Calculated properties

| Formula | Space group | Method | Remark | Result | experimental value |
|---|---|---|---|---|---|
| Zn5S2Se2Te | I-4m2 | Stillinger-Weber (force field) | - | shear modulus (Hill average) 30.51 GPa; Young's modulus (Hill average) 81.70 GPa; elastic constant C11 143.5 GPa; elastic constant C12 55.42 GPa; elastic constant C13 65.14 GPa; elastic constant C33 106.5 GPa | - |
| CsPdO6I | P312 | MACE-MPA-0+D3(BJ) (machine-learned potential) | - | shear modulus (Hill average) 15.29 GPa; Young's modulus (Hill average) 40.34 GPa; elastic constant C11 97.77 GPa; elastic constant C12 40.86 GPa; elastic constant C13 12.58 GPa; elastic constant C33 44.52 GPa | - |
| Rh3Pd2PtO6 | C2/m | MACE-MPA-0 (machine-learned potential) | - | shear modulus (Hill average) 38.03 GPa; Young's modulus (Hill average) 103.9 GPa; highest zone-centre vibration of the computed cell 526.2 cm⁻¹; energy of mixing from RhPdO2 and RhPtO2 in the R-3m structure 18.87 meV/atom; Poisson's ratio (Hill average) 0.366; longitudinal speed of sound in a polycrystal 4.487 km/s | - |
| CaAsN | P21/m | DFT-PBEsol | - | shear modulus (Hill average) 35.51 GPa; Young's modulus (Hill average) 90.25 GPa; Poisson's ratio (Hill average) 0.271; longitudinal speed of sound in a polycrystal 5.331 km/s; transverse speed of sound in a polycrystal 2.989 km/s; elastic Debye temperature 378.1 K | - |
| Ti3SnO8 | C222 | PET-OMAD-S (machine-learned potential) | - | shear modulus (Hill average) 45.40 GPa; Young's modulus (Hill average) 125.4 GPa; highest zone-centre vibration of the computed cell 791.4 cm⁻¹; energy of mixing from TiO2 and SnO2 in the I41/amd structure 29.60 meV/atom; Poisson's ratio (Hill average) 0.382; longitudinal speed of sound in a polycrystal 7.259 km/s | - |
| RbAgF2 | R-3m | DFT-PBEsol | - | shear modulus (Hill average) 3.24 GPa; Young's modulus (Hill average) 9.17 GPa; elastic constant C11 17.57 GPa; elastic constant C12 12.03 GPa; elastic constant C13 21.49 GPa | - |
| BaCd5 | P6/mmm | PET-OMat-S (machine-learned potential) | - | shear modulus (Hill average) 10.62 GPa; Young's modulus (Hill average) 28.82 GPa; elastic constant C11 48.44 GPa; elastic constant C12 30.14 GPa; elastic constant C13 28.22 GPa; elastic constant C33 36.93 GPa | - |
| V2CAl | R-3m | SevenNet-0 (machine-learned potential) | - | shear modulus (Hill average) 51.28 GPa; Young's modulus (Hill average) 139.9 GPa; elastic constant C11 236.2 GPa; elastic constant C12 125.5 GPa; elastic constant C13 134.8 GPa; elastic constant C33 289.3 GPa | V2CAl (P63/mmc): shear modulus = 116 GPa, Young's modulus = 277 GPa (polycrystal, ultrasonic speeds of sound) |
| Cd7ZnTe8 | P3m1 | Stillinger-Weber (force field) | - | shear modulus (Hill average) 19.93 GPa; Young's modulus (Hill average) 51.98 GPa; elastic constant C11 73.90 GPa; elastic constant C12 32.15 GPa; elastic constant C13 28.03 GPa; elastic constant C33 73.74 GPa | - |
| Zr2Hf3Ir | R-3m | SevenNet-l3i5 (machine-learned potential) | - | shear modulus (Hill average) 28.86 GPa; Young's modulus (Hill average) 80.42 GPa; elastic constant C11 161.0 GPa; elastic constant C12 98.64 GPa; elastic constant C13 107.7 GPa; elastic constant C33 184.6 GPa | - |
| Sr2In2O5 | C2/m | PET-OMat-S (machine-learned potential) | - | shear modulus (Hill average) 45.69 GPa; Young's modulus (Hill average) 120.2 GPa; Poisson's ratio (Hill average) 0.315; longitudinal speed of sound in a polycrystal 5.391 km/s; transverse speed of sound in a polycrystal 2.801 km/s; elastic Debye temperature 375.5 K | - |
| La2Zn2Sn | Immm | PET-OMat-S (machine-learned potential) | - | shear modulus (Hill average) 22.25 GPa; Young's modulus (Hill average) 58.55 GPa; Poisson's ratio (Hill average) 0.316; longitudinal speed of sound in a polycrystal 3.497 km/s; transverse speed of sound in a polycrystal 1.815 km/s; elastic Debye temperature 204.3 K | - |
| Au3Cd2 | I4/mmm | PET-OMAD-S (machine-learned potential) | doubtful: it relaxed to a cell whose proportions differ from the given one's by over 8% | shear modulus (Hill average) 18.34 GPa; Young's modulus (Hill average) 52.31 GPa; elastic constant C11 128.3 GPa; elastic constant C12 108.0 GPa; elastic constant C13 117.0 GPa; elastic constant C33 130.5 GPa | - |
| Hg6S5Se | C222 | DFT-PBEsol | - | shear modulus (Hill average) 15.42 GPa; Young's modulus (Hill average) 42.52 GPa; Poisson's ratio (Hill average) 0.379; longitudinal speed of sound in a polycrystal 3.206 km/s; transverse speed of sound in a polycrystal 1.414 km/s; elastic Debye temperature 160.6 K | - |
| InGa3AlSb5 | R3m | PET-OMat-S (machine-learned potential) | - | shear modulus (Hill average) 24.88 GPa; Young's modulus (Hill average) 62.19 GPa; elastic constant C11 77.42 GPa; elastic constant C12 24.86 GPa; elastic constant C13 20.17 GPa; elastic constant C33 87.73 GPa | - |
| Ga2Al2As3Sb | Cmm2 | GFN1-xTB (tight binding) | - | shear modulus (Hill average) 22.66 GPa; Young's modulus (Hill average) 60.41 GPa; Poisson's ratio (Hill average) 0.333; Vickers hardness (empirical estimate) 3.422 GPa; longitudinal speed of sound in a polycrystal 4.393 km/s; transverse speed of sound in a polycrystal 2.199 km/s | - |
| Be3N2 | P63/mmc | DFT-PBEsol | - | shear modulus (Hill average) 178.8 GPa; Young's modulus (Hill average) 420.8 GPa; elastic constant C11 481.4 GPa; elastic constant C12 126.5 GPa; elastic constant C13 75.79 GPa | - |
| Al4AsSbBi2 | P2/m | DFT-PBEsol | - | shear modulus (Hill average) 22.34 GPa; Young's modulus (Hill average) 60.04 GPa; Poisson's ratio (Hill average) 0.344; longitudinal speed of sound in a polycrystal 3.791 km/s; transverse speed of sound in a polycrystal 1.851 km/s; elastic Debye temperature 217.7 K | - |
| BaSrCa2O4 | Cmmm | MACE-MPA-0 (machine-learned potential) | - | shear modulus (Hill average) 55.33 GPa; Young's modulus (Hill average) 136.8 GPa; highest zone-centre vibration of the computed cell 462.7 cm⁻¹; Poisson's ratio (Hill average) 0.236; longitudinal speed of sound in a polycrystal 5.989 km/s; transverse speed of sound in a polycrystal 3.521 km/s | - |
| Ti2CoPb | F-43m | EAM (force field) | - | shear modulus (Hill average) 13.46 GPa; Young's modulus (Hill average) 38.90 GPa; elastic constant C11 125.1 GPa; elastic constant C12 113.4 GPa; elastic constant C44 23.30 GPa; Poisson's ratio (Hill average) 0.445 | - |
| Sc2InSe | R3m | MACE-MPA-0 (machine-learned potential) | - | shear modulus (Hill average) 30.45 GPa; Young's modulus (Hill average) 78.21 GPa; elastic constant C11 90.28 GPa; elastic constant C12 41.14 GPa; elastic constant C13 45.80 GPa; elastic constant C33 98.20 GPa | - |
| Ta3WCo2 | Fmm2 | MACE-MPA-0 (machine-learned potential) | - | shear modulus (Hill average) 83.00 GPa; Young's modulus (Hill average) 225.6 GPa; Poisson's ratio (Hill average) 0.359; longitudinal speed of sound in a polycrystal 4.947 km/s; transverse speed of sound in a polycrystal 2.321 km/s; elastic Debye temperature 314.2 K | - |
| ZrSn2O6 | P-31m | DFT-PBEsol | - | shear modulus (Hill average) 94.90 GPa; Young's modulus (Hill average) 244.6 GPa; elastic constant C11 337.0 GPa; elastic constant C12 156.1 GPa; elastic constant C13 142.2 GPa | - |
| B4 magnesium selenide | - | DFT-PBEsol | - | shear modulus (Hill average) 14.49 GPa; Young's modulus (Hill average) 39.49 GPa; energy relative to the zinc blende structure -5.77 meV/atom; Poisson's ratio (Hill average) 0.363; longitudinal speed of sound in a polycrystal 4.531 km/s | - |